DFT results

HSE06@PBE predicts that HfOS₃Sn (Cm, #8) (ε = +3.6% along [010], all other strain components zero) has a theoretical band-gap energy of 1.44 eV.

PBE predicts that InNa₃ (I4/mmm, #139) (external pressure of 2 GPa) has a volume per atom of 26.9 A^3/atom.

HSE06@PBE gives Ga3AlO6 (Cm) (-1.5% biaxial strain in the (010) plane) a theoretical band-gap energy of 4.72 eV. Experiment gives Al0.5Ga1.5O3 (alloy, monoclinic beta, C2/m) a band gap of 5.15 eV (film, XPS energy loss onset).

BLYP predicts that a 2D sheet of Sb₂SeTe₂ has a theoretical direct gap E_g,dir of 0.982 eV.

rSCAN gives B₂C₂InMg (Pmm2, #25) (remark: doubtful: it includes the strain energy of another functional's geometry) a formation enthalpy of 0.29 eV per atom.

HSE06 gives BaKNbO₆Zr (F4̄3m, #216) a theoretical direct gap E_g,dir of 3.684 eV.

r2SCAN gives SSn₃Te₂ (I4/mmm, #139) a volume per atom of 29.8 A^3/atom.

PBE gives YLiOTe (P3m1) a length of lattice vector a of 4.055 Å, a cell length c of 6.047 Å, a density of 4.617 g/cc and an average nearest-neighbour interatomic distance of 2.187 Å.